Q: What does r2SCAN+rVV10 give for InCl (space group Pa-3)?
A: The V/N is 27.5 Å³ per atom.
Experiment gives InCl (P213) a volume of 29.56 Å³/atom (diffraction).

Q: What does r2SCAN meta-GGA give for CoPt4Ga2 (space group Ibam)?
A: The V/N is 14.8 Å³ per atom.

Task: estimate the r2SCAN meta-GGA result for Ru3IrTe8 (space group P2/m).
Answer: V/N 23.4 Å³ per atom

Task: estimate the r2SCAN+rVV10 result for CsY21B28Cl14 (space group P-3).
Answer: V/N 18.4 Å³ per atom

Q: What does r2SCAN+rVV10 give for LiSc2Te4 (space group C2/m)?
A: The V/N is 28.0 Å³ per atom.

Task: estimate the r2SCAN+rVV10 result for pyrite-type OsTe2.
Answer: V/N 22.0 Å³ per atom
As measured, OsTe2 (Pa-3) has a volume of 21.81 Å³/atom (diffraction).

Q: What does HSE06 hybrid DFT give for CuInI4 (space group I-4)?
A: The V/N is 43.2 Å³ per atom.

Task: estimate the r2SCAN meta-GGA result for Hf2Zr4Ru7Ag2 (space group I4/mmm).
Answer: V/N 17.0 Å³ per atom

Q: What does r2SCAN meta-GGA give for Ta3MoC4 (space group Pm-3m)?
A: The V/N is 10.9 Å³ per atom.

Task: estimate the HSE06 hybrid DFT result for Sc3InO6 (space group R-3).
Answer: V/N 12.2 Å³ per atom

Q: What does r2SCAN meta-GGA give for ThVB2 (space group Pnma)?
A: The V/N is 14.1 Å³ per atom.

Q: What does r2SCAN meta-GGA give for Ho3Sb5O12 (space group I-43m)?
A: The V/N is 15.5 Å³ per atom.

Task: estimate the r2SCAN+rVV10 result for NaNbS6 (space group Cc).
Answer: V/N 21.4 Å³ per atom

Q: What does r2SCAN meta-GGA give for LaMn7Pt24 (space group Pm-3m)?
A: The V/N is 15.4 Å³ per atom.

Task: estimate the HSE06 hybrid DFT result for Li2CaAl2O2N2 (space group P42/m).
Answer: V/N 10.6 Å³ per atom

Task: estimate the r2SCAN meta-GGA result for CaWO4 (space group Pbcn).
Answer: V/N 13.4 Å³ per atom
Experiment gives CaWO4 (I41/a) a volume of 13.03 Å³/atom (diffraction).

Task: estimate the r2SCAN meta-GGA result for LiTiO(AsO4) (space group Pnma).
Answer: V/N 11.5 Å³ per atom

Task: estimate the r2SCAN meta-GGA result for Sc12Co6Bi (space group Im-3).
Answer: V/N 19.2 Å³ per atom

Q: What does r2SCAN meta-GGA give for BaSiBO4F (space group Cc)?
A: The V/N is 12.2 Å³ per atom.

Q: What does r2SCAN meta-GGA give for Na2Hf9N12 (space group C2/m)?
A: The V/N is 13.0 Å³ per atom.

Task: estimate the r2SCAN meta-GGA result for Cu3S2 (space group R32).
Answer: V/N 15.1 Å³ per atom

Task: estimate the HSE06 hybrid DFT result for Sr12Ga14O33 (space group P1).
Answer: V/N 17.1 Å³ per atom

Q: What does r2SCAN meta-GGA give for W8CoAl (space group Cmmm)?
A: The V/N is 15.3 Å³ per atom.

Q: What does r2SCAN+rVV10 give for Cd3Te2Se (space group Cc)?
A: The V/N is 32.4 Å³ per atom.